Computed values

We ran HSE06 on beta-cristobalite-type GeO2 in I-42d (+2.4% uniaxial strain along [001]) and found that its ⟨ε⊥⟩ is -1.064 %.
When Cs2MoOF5 in I4mm is calculated with PBEsol0, the incompressibility is 15 GPa.
We ran r2SCAN on MoGaB4 (molybdenum gallium boride) in P6/mmm and found that its product of resistivity and electron mean free path along the c direction is 8.952 10⁻¹⁶ Ω m².
We ran GW (G₀W₀@HSE06) on CdHgBe2Te4 (cadmium mercury beryllium telluride) in P3m1 and found that its calculated band gap is 1.62 eV.
We ran HSE06+D3(BJ) on In2Ga2Te5S in Cm and found that its calculated band gap is 0.95 eV.
We ran PBEsol0 on wurtzite CdTe (-0.75% biaxial strain in the (11-20) plane) and found that its calculated minimum direct energy gap is 1.909 eV. In the lab, CdTe (P63mc) shows a band gap of 1.47 eV (film, UV-Vis absorption).
We ran PET-MAD-S 1.6 (machine-learned potential) on ordered Mg0.6Zn0.1Cd0.3 in Cm and found that its formation energy from the elements is -0.05 eV/atom.
We ran CAM-B3LYP on ordered In0.25Ga0.75N in P-43m (+2% uniaxial strain along [110], other dimensions held) and found that its calculated minimum direct energy gap is 4.856 eV. In the lab, In0.25Ga0.75N (alloy, P63mc) shows a band gap of 2.55 eV (film, 105 nm, 295 K, optical transmission).